Computed values

When KB6 (potassium hexaboride) (Pm-3m, cubic) is calculated with optB86b-vdW, the formation energy per atom is -0.06 eV/atom.
We ran PET-MAD (a learned potential that was trained on r2SCAN), at its own relaxed structure and not DFT's on Zn3As2 (zinc arsenide) (P42/nmc, tetragonal) and found that its mean atomic volume is 20.3 Å³/atom. Experiment gives it a volume of 20.33 Å³/atom (diffraction).